## Tl2BrCl [I41md]
r²SCAN+rVV10 results
calculated Eg: 2.5 eV

## V3AlB2 [Pmmn]
r2SCAN meta-GGA results
average volume per atom: 11 Å3/atom

## MgZnTe2 [I-42d]
HSE06 hybrid DFT results
calculated minimum direct energy gap: 2.79 eV

## CdSb [Pbca]
r²SCAN+rVV10 results
heat of formation: -0.1 eV atom⁻¹
lab value: formation enthalpy = -14.4 kJ/mol (298 K)

## BaSnWO6 [P6_322]
HSE06 hybrid DFT results
calculated minimum direct energy gap: 3.99 eV

## Li3MnNH2 [P4/nmm]
r²SCAN+rVV10 results
calculated Eg: 1.4 eV

## Y3Co2Ge3 [Cmcm]
r2SCAN meta-GGA results
density ρ: 6.54 g/cc
ΔE vs. competing phases: 6 meV atom⁻¹
cohesive energy Ec: 4.91 eV atom⁻¹
density of states at the Fermi level: 0.32 per eV per atom

## Ba2ScAlTe2Se3 [Cmc2_1]
HSE06 hybrid DFT results
calculated Eg: 1.6 eV

## AgBSe2 [I-42d]
HSE06 hybrid DFT results
calculated Eg: 2.6 eV

## Th2Pd2Sn [Immm]
r2SCAN meta-GGA results
average volume per atom: 24 Å3/atom

## Na2Fe(SO4)F2 [C2/c]
r2SCAN meta-GGA results
average volume per atom: 12 Å3/atom

## V4Al [I4/mmm]
r2SCAN meta-GGA results
density ρ: 5.43 g/cc
ΔE vs. competing phases: 15 meV atom⁻¹
cohesive energy Ec: 4.66 eV atom⁻¹
density of states at the Fermi level: 0.59 per eV per atom

## Mn2(OH)3I [P2_1/m]
r²SCAN+U+V (U and V by linear response) results
maximum atomic moment m_max within r²SCAN+U+V: 4.29 μ_B

## RbNaO [P4/nmm]
rev-vdW-DF2 results
density ρ: 3.82 g/cc
ΔE vs. competing phases: -7 meV atom⁻¹

## TaMn6Ir6 [Cmmm]
r2SCAN meta-GGA results
largest atomic magnetic moment: 3.74 μ_B
saturation magnetization: 0.01 T
magnitude of the spin polarisation P at the Fermi energy: 14 %
energy gain of the FM state over the most stable alternative spin configuration: -422 meV per magnetic atom

## Ti3Cr3SbAs2 [P-62m], double counting: fixed, kelvin: 600
PBEsol+DMFT at 600 K with a fixed double counting results
relative DMFT spectral weight of the magnetic ions at the poorer gap edge (taken as 0 for no gap or a gap set by a wide band): 0.0 %

## Th2C2Br [C2/m]
DFT (PBE) results
density ρ: 8.95 g/cc
ΔE vs. competing phases: 0 meV atom⁻¹
cohesive energy Ec: 6.68 eV atom⁻¹
density of states at the Fermi level: 0.18 per eV per atom

## ordered BiTe0.5Se0.5 [P3m1]
r²SCAN+rVV10 results
net spin moment: 0.0 μ_B/atom

## RbCuFeF7 [P4mm]
r2SCAN meta-GGA results
net spin moment: 0.0 μ_B/atom

## Ti2CuH2 [I4/mmm]
rev-vdW-DF2 results
average volume per atom: 10 Å3/atom

## NaLu2TaO6 [R3]
HSE06 hybrid DFT results
calculated minimum direct energy gap: 6.36 eV

## Ba2YNiO6 [Fm-3m]
r²SCAN+U results
net spin moment: 0.1 μ_B/atom

## RbS [Immm]
r²SCAN+rVV10 results
G: 5 GPa
E: 14 GPa

## Li2MoN2 [R3m]
HSE06 hybrid DFT results
calculated Eg: 1.2 eV

## CaFe11O16 [Cm]
r²SCAN+U results
heat of formation: -1.7 eV atom⁻¹

## stishovite (SiO2)
DFT (PBE) results
G: 200 GPa
E: 480 GPa
lab value: shear modulus = 220 GPa (stishovite (rutile structure), 298 K, isotropic average), Young's modulus = 531 GPa (ultrasonic sound velocities)

## CuGaI4 [I-4]
r2SCAN meta-GGA results
G: 7 GPa
E: 17 GPa

## Rb2MgSiS4 [C2]
HSE06 hybrid DFT results
calculated Eg: 4.3 eV

## Cs2SnIrO6 [P-3m1]
r2SCAN meta-GGA results
heat of formation: -1.3 eV atom⁻¹

## CaZr(BO3)2 [R-3c]
r2SCAN meta-GGA results
heat of formation: -3.2 eV atom⁻¹

## CsAsF6 [R-3m]
r²SCAN+rVV10 results
average volume per atom: 17 Å3/atom

## Pb2Pd(SeO3)2Cl2 [P2_1/c]
r2SCAN meta-GGA results
density ρ: 5.84 g/cc
ΔE vs. competing phases: -15 meV atom⁻¹
cohesive energy Ec: 3.69 eV atom⁻¹
lab value: Pb2Pd(SeO3)2Cl2 (monoclinic): density = 5.897 g/cm³ (calculated from X-ray cell)